First-principles data

formula	space group	method	cell volume per atom [Å³ per atom]	measured
10H-PbI₂	-	PET-OMat-S+D3(BJ) (machine-learned potential)	41.8	PbI2 (R-3m): volume 41.84 Å³/atom (diffraction)
ZnMgSiO₄	#74	DFT (PBEsol)	9.5	-
Zn₂HgCdP₂Cl₂	#25	DFT (PBEsol)	24.3	-
NaTaSO2	P4/mmm	DFT (PBE)	15.4	-
Bi₂Sb₂S₃TeSe₂	#6	PBE+D3(BJ)	26.7	-
2H-MoTe2	P63/mmc	DFT-LDA	23.7	volume 24.96 Å³/atom (diffraction)
Sn₃SiO₈	#148	MACE-MPA-0 (machine-learned potential)	10.4	-
Zr₄CN₃	#221	DFT (PBE)	12.4	-